Heusler LiAg2In, +2% uniaxial strain along [111], other dimensions held by LDA → density of electronic states g(E) within roughly 0.2 eV on either side of the Fermi level 0.283 states/eV per atom, average vF 12.20 10⁵ m/s
CrSi2 in P6422, -0.75% biaxial strain in the (0001) plane by PBE → E(ε) − E(0) 1.970 meV atom⁻¹, mean biaxial stress (tension positive) -3.242 GPa
IrAl3 in Pm-3m by PBEsol (remark: doubtful) → structural energy difference relative to the Pmm2 form -34.76 meV atom⁻¹
GaAlP2 in Pmn21, +1.5% biaxial strain in the (001) plane by PBEsol (remark: doubtful) → average high-frequency dielectric constant 9.481, isotropically averaged refractive index n(λ → ∞) 3.079
zinc-blende SiGe by r2SCAN (remark: without LO-TO splitting) → highest Γ-point phonon frequency 416 1/cm [lab value: Si0.5Ge0.5 (diamond-type random alloy, Fd-3m): highest zone-centre phonon 490 cm⁻¹ (film, 300 K, Raman scattering)]
HfSnTe4 in I-4, +1.2% biaxial strain in the (001) plane by PBE → a 6.561 angstrom, c 11.55 angstrom, density ρ 5.394 g/cm³, mean nearest-neighbour distance 2.761 angstrom, distance from tellurium to the closest atom in its first coordination shell 2.751 angstrom, longest center-to-vertex distance in the Te coordination polyhedron 2.809 angstrom
Ga1 Ge1 in P6_3mc, #186 by PET-MAD-S 1.6 (machine-learned potential) → V/N 22.6 Å^3/atom
Hf1 O3 Zn1 in Cm, #8 by SevenNet-l3i5 (machine-learned potential) (remark: without LO-TO splitting) → highest Γ-point phonon frequency 739 1/cm
Al2 Ga2 O8 Sn1 in C2/m, #12, -1% biaxial strain in the (100) plane by PBEsol → theoretical minimum direct band gap 3.041 eV
Br2 Ca1 I1 Rb1 in Pmma, #51, +1.2% uniaxial strain along [001] by HSE06@PBE → theoretical minimum direct band gap 4.359 eV
SnCS4 in C2/m by PBEsol → theoretical minimum direct band gap 1.028 eV
half-Heusler MgPtSb in F-43m, #216 by SevenNet-l3i5 (machine-learned potential) → speed of sound (longitudinal, polycrystalline) 3.783 km s⁻¹, polycrystalline transverse sound velocity 1.792 km s⁻¹, θD from the mean sound velocity 216.2 K
C1 Hf2 N3 Zr2 in R3m, #160, +1% uniaxial strain along [0001] by PBEsol → a 3.211 angstrom, c 31.89 angstrom, density ρ 10.38 g/cm³, mean nearest-neighbour distance 2.260 angstrom, distance from hafnium to the closest atom in its first coordination shell 2.233 angstrom, longest center-to-vertex distance in the Hf coordination polyhedron 2.312 angstrom
Al2 Ca1 O6 Zr1 in R32, #155, at 3 GPa by PBEsol → theoretical bandgap 3.75 eV
Ag2 Cu1 Sn1 in P2_1/m, #11, +1% biaxial strain in the (001) plane by PET-MAD-S 1.6 (machine-learned potential) → E(ε) − E(0) 0.600 meV atom⁻¹, mean biaxial stress (tension positive) 0.548 GPa
As7 In8 P1 in I-42m, #121, +1.5% biaxial strain in the (110) plane by PBEsol → a 6.078 angstrom, c 24.58 angstrom, density ρ 5.391 g/cm³, mean nearest-neighbour distance 2.623 angstrom, distance from arsenic to the closest atom in its first coordination shell 2.641 angstrom, longest center-to-vertex distance in the As coordination polyhedron 2.665 angstrom
Cd1 Co1 O2 in P4/mmm, #123 by PBEsol (remark: not the ground state) → density of electronic states g(E) within roughly 0.2 eV on either side of the Fermi level 1.096 states/eV per atom, average vF 1.023 10⁵ m/s, spin polarisation near the Fermi level -98.56 %, highest spin magnetic moment among all atomic sites 2.617 Bohr magnetons
SnSi5 in P3m1 by PET-OMat-S (machine-learned potential) → elastic stiffness constant C44 41.65 GPa, Poisson's ratio (Voigt–Reuss–Hill average) 0.234, empirically predicted hardness HV 7.174 GPa, speed of sound (longitudinal, polycrystalline) 6.581 km s⁻¹, polycrystalline transverse sound velocity 3.876 km s⁻¹, θD from the mean sound velocity 451.8 K
Cd1 Te4 Zn3 in P3m1, #156, +2.4% biaxial strain in the (0001) plane by PBEsol → hole effective mass (harmonic mean over directions) 0.210 m₀, E(ε) − E(0) 8.954 meV atom⁻¹, mean biaxial stress (tension positive) 2.052 GPa
alpha-trisilicon tetranitride, +2% biaxial strain in the (0001) plane by GFN1-xTB (tight binding) → theoretical minimum direct band gap 4.472 eV [lab value: unstrained Si3N4 (P31c): optical gap 5.6 eV (powder, diffuse reflectance edge)]
Sr2CoVO6 in P4/mmm by PBEsol → theoretical bandgap 0.00 eV
strontium iron niobate in P4/mmm, #123 by LAK (remark: doubtful: it includes the strain energy of another functional's geometry) → enthalpy of formation -2.85 eV/atom
Al2 Ga1 N4 Sc1 in Pm, #6, +4.5% biaxial strain in the (010) plane by GW (G0W0@PBE) → theoretical bandgap 3.79 eV
Fe8 O16 V1 Zn3 in P-4m2, #115 by r2SCAN → highest spin magnetic moment among all atomic sites 4.110 Bohr magnetons